First-principles data

GW (G0W0@PBEsol) predicts that BN [P-6m2] (+1.5% shear strain between [1-100] and [0001]) has a theoretical smallest direct gap of 6.109 eV. Measurements on BN (hexagonal (h-BN), P63/mmc) find a smallest direct gap of 6.4 eV (film, 300 K, photocurrent spectroscopy). r2SCAN gives Hf3Zr2N5 [Immm] (+1% biaxial strain in the (100) plane) a longest distance from N to its first shell of neighbours of 2.319 Å and a strain normal to the (100) plane of -0.686 %. PBE0@PBE gives a free-standing 2D crystal of SnBiSbTe4 an electron affinity of 4.03 eV. PBEsol gives B1-MoN (remark: without LO-TO splitting) a highest zone-center phonon frequency of 194 cm⁻¹. LDA gives monoclinic ZnGeSi2O7 [C2] a hole mass (harmonic mean over directions) of 2.019 m_e. PBE+D3(BJ) predicts that InAl5N6 [P31m] has a volume of 11.2 Å³ per atom. HSE06@PBE gives a free-standing 2D crystal of MoTe2 a theoretical smallest direct gap of 1.515 eV. MACE-MPA-0 (machine-learned potential) gives trigonal CoFeNi [P3m1] a bulk modulus of 163 GPa. In the lab, CoFeNi (alloy, Fm-3m) shows a bulk modulus of 177 GPa (from single-crystal sound velocities).